cubic double perovskite strontium aluminum niobate by HSE06+D3 -> ΔE$_{f}$ -3.22 eV per atom
marcasite-type ruthenium diphosphide (Pnnm) by MS2 -> lattice parameter along the a axis 5.109 Å, b 5.915 Å, length of lattice vector c 2.870 Å [lab value: a = 5.117, b = 5.891, c = 2.871 Å (diffraction, on the paper's own axes)]
orthorhombic PdSe2 (Pbca) by vdW-DF3-opt2 (remark: the same as without the splitting, since it is a metal in vdW-DF3-opt2) -> maximum Gamma-point phonon wavenumber with the LO-TO correction 197 1/cm
B2 GaNi (Pm-3m) by r2SCAN meta-GGA -> average volume per atom 11.9 Å³ per atom [lab value: volume = 12.02 Å³/atom (diffraction)]